Calculated properties

| Crystal | Space group | System | Method | Result | measured |
|---|---|---|---|---|---|
| ZrNbSb | I4/mmm, tetragonal | - | r²SCAN | lattice constant a 4.120 Å; lattice constant c 14.99 Å | - |
| MgSnP | P4/nmm, tetragonal | - | r²SCAN | lattice constant a 4.399 Å; lattice constant c 8.192 Å; density 3.645 g/cm³; mean distance to the nearest neighbour 2.525 Å; shortest distance between two atoms 2.513 Å | - |
| PdNi<sub>3</sub>Ga<sub>3</sub>Al | R3, rhombohedral | - | r²SCAN | lattice constant a 6.593 Å; lattice constant c 8.180 Å | - |
| SrTeO<sub>4</sub> | Pbcn, orthorhombic | - | HSE06 | lattice constant a 5.604 Å; lattice constant b 13.13 Å; lattice constant c 5.024 Å; density 5.015 g/cm³; mean distance to the nearest neighbour 1.989 Å; shortest distance between two atoms 1.841 Å | a = 5.605, b = 13.181, c = 5.003 Å (295 K, diffraction, on the paper's own axes) |
| Zr<sub>2</sub>S<sub>3</sub> | R-3, rhombohedral | - | r²SCAN | lattice constant a 6.271 Å; lattice constant c 18.59 Å | - |
| Ti<sub>2</sub>MoC<sub>2</sub>N | Imm2, orthorhombic | - | r²SCAN | lattice constant a 3.048 Å; lattice constant b 4.270 Å; lattice constant c 9.211 Å; density 6.363 g/cm³; mean distance to the nearest neighbour 2.126 Å; mean distance from Ti to its 6 nearest neighbours 2.143 Å | - |
| CsScMo<sub>2</sub>O<sub>8</sub> | P-3m1, trigonal | vanadium dopant on a molybdenum site, 1/6 substitution | r²SCAN | lattice constant a 5.820 Å; lattice constant c 8.087 Å; mean distance from the doped site to its 4 nearest neighbours 1.705 Å; change in volume per atom -0.495 % | - |
| Ba<sub>2</sub>V<sub>2</sub>O<sub>7</sub> | P-1, triclinic | titanium dopant on a vanadium site (5-fold site), 1/8 substitution | HSE06 | lattice constant a 7.141 Å; lattice constant b 7.410 Å; lattice constant c 7.628 Å; mean distance from the doped site to its 5 nearest neighbours 1.894 Å; change in volume per atom 0.554 % | - |
| CoPt2Ni9 | P4/mmm | Ga substituting for Pt, 1 in 8 | r²SCAN | lattice constant a 3.595 Å; lattice constant c 10.60 Å; mean distance from the doped site to its 12 nearest neighbours 2.533 Å; change in volume per atom -0.460 % | - |
| monazite-type CaSO<sub>4</sub> | P2<sub>1</sub>/c, monoclinic | selenium dopant on a sulfur site, 1/4 substitution | HSE06 | lattice constant a 6.485 Å; lattice constant b 6.985 Å; lattice constant c 8.178 Å; mean distance from the doped site to its 4 nearest neighbours 1.632 Å; change in volume per atom 2.675 % | - |
| CaAl<sub>2</sub>O<sub>4</sub> | P2<sub>1</sub>/m, monoclinic | - | PBEsol | lattice constant a 5.559 Å; lattice constant b 3.770 Å; lattice constant c 7.033 Å | a = 5.556, b = 3.763, c = 7.056 Å (on the paper's own axes) |
| CuMo<sub>7</sub>N<sub>8</sub> | P3m1, trigonal | closely spaced impurity pair | r²SCAN | lattice constant a 5.763 Å; lattice constant c 11.16 Å; shortest distance between the two Cu atoms 2.445 Å | - |
| CaPd<sub>2</sub>P<sub>2</sub> | P2/m, monoclinic | tantalum dopant on a calcium site, 1/6 substitution | r²SCAN | lattice constant a 3.972 Å; lattice constant b 4.118 Å; lattice constant c 5.125 Å; mean distance from the doped site to its 16 nearest neighbours 3.137 Å; change in volume per atom -0.580 % | - |
| TiAl3-type TaPd<sub>3</sub> | - | tin dopant on a tantalum site, 20% Sn-doped | r²SCAN | lattice constant a 3.925 Å; lattice constant c 7.968 Å; mean distance from the doped site to its 12 nearest neighbours 2.828 Å; change in volume per atom 1.099 % | - |
| MgCd2ZnTe4 | Pm | Al substituting for Zn, 1 in 4 | PBEsol | lattice constant a 7.832 Å; lattice constant b 4.533 Å; lattice constant c 7.829 Å; mean distance from the doped site to its 4 nearest neighbours 2.708 Å; change in volume per atom 1.308 % | - |
| ordered BaSn<sub>0.75</sub>Ge<sub>2.25</sub> | Cm, monoclinic | - | PBEsol | lattice constant a 11.25 Å; lattice constant b 11.16 Å; lattice constant c 8.479 Å; density 6.424 g/cm³; mean distance to the nearest neighbour 2.835 Å; β of the conventional cell 130.8 ° | - |